Computed values

| Formula | Symmetry | Functional | Bulk modulus [GPa] | experiment |
|---|---|---|---|---|
| Al6FeSi2 | No. 189 | r2SCAN | 102 | - |
| tetragonal GeMn3 | No. 139 | r2SCAN | 122 | GeMn3 (hexagonal kagome, antiferromagnetic, P63/mmc): bulk modulus 65.9 GPa (single crystal, 300 K, resonant ultrasound spectroscopy) |
| L12 Ag3Mg | - | r2SCAN | 88 | - |
| Pt5SiZn | No. 123 | r2SCAN | 227 | - |
| Cu4Ge2S7Zn | No. 9 | r2SCAN | 81 | - |
| Cr3NRh | No. 221 | r2SCAN | 161 | - |
| Cu5Si | No. 189 | r2SCAN | 167 | - |
| CaSnF6 | Fm-3m | r2SCAN+rVV10 | 64 | - |
| YSc2S4 | C2/m | r2SCAN | 67 | - |
| Ru3W | No. 187 | r2SCAN+rVV10 | 336 | - |
| Mg4O5V | No. 12 | r2SCAN+U+rVV10 | 174 | - |
| Pt5ZnAl2 | Cmmm | r2SCAN+rVV10 | 233 | - |